Computed values

Crystal; Symmetry; Case; measured; Theory; Remark; Result
niobium (Nb); -; -; -; GGA-PBEsol; -; "density of states within about 0.2 eV of the Fermi level 1.492 states/eV per atom; mean Fermi velocity 5.706 10⁵ m/s"
cubic Li₂RhAl; #216; -; -; vdW-DF-cx; -; calculated band gap 0.00 eV
Nb2TiC3; P-3m1; on the lattice of Hf2TiC3; -; GGA-PBEsol; -; calculated band gap 0.00 eV
tetragonal Pd₂ZrSi₂; #139; -; -; GGA-PBEsol; -; "density 7.691 g/cm³; mean distance to the nearest neighbour 2.470 Å; lattice constant a 3.906 Å; lattice constant c 10.20 Å; mean distance from the Pd site to its 4 nearest neighbours 2.411 Å"
Zn2TeSe; P-4m2; -; -; Stillinger-Weber (force field); -; energy of mixing from ZnSe and ZnTe in the F-43m structure 16.90 meV/atom
cubic BAs; F-43m; +1.2% uniaxial strain along [111]; -; LDA; -; "energy relative to the unstrained cell 1.987 meV/atom; uniaxial stress, positive in tension 4.019 GPa"
orthorhombic barium monosilicide (BaSi); #63; -; volume = 30.97 Å³/atom (diffraction); r²SCAN; -; volume 31.6 Å³/atom
LiNi2Sn; Fm-3m; -; a = 5.963 Å (diffraction); GGA-PBEsol; -; "lattice constant a 5.919 Å; density 7.785 g/cm³; mean distance to the nearest neighbour 2.563 Å"
B2 PdCu; #221; at 5 GPa; -; GGA-PBE; -; "mean Fermi velocity 3.829 10⁵ m/s; Drude plasma energy (mean over directions) 5.837 eV; resistivity times mean free path, ρλ (mean over directions) 9.170 10⁻¹⁶ Ω m²"
fluorite CdF2; Fm-3m; +0.8% biaxial strain in the (001) plane; unstrained CdF2 (Fm-3m): smallest direct gap = 8.4 eV; AM05; -; calculated smallest direct gap 3.486 eV
akimotoite (magnesium metasilicate); #148; -; -; BLYP; doubtful; hole mass (harmonic mean over directions) 2.286 m_e
cubic cesium tellurium iodide (Cs₂TeI₆); #225; at 0.5 GPa; -; GGA-PBEsol; -; volume 41.9 Å³/atom
germanium (Ge); -; at 2 GPa; Ge (Fd-3m) at ambient pressure: volume = 22.64 Å³/atom (298 K, diffraction); SCAN; -; volume 22.2 Å³/atom
hexagonal Ti₂RuC; #194; -; -; AM05; -; calculated band gap 0.00 eV
tetragonal Ta₂WCu; #123; -; -; GGA-PBEsol; -; elastic Debye temperature 281.8 K
B2 ruthenium monosilicide; -; -; -; GGA-PBEsol; without LO-TO splitting; top optical phonon 238 cm-1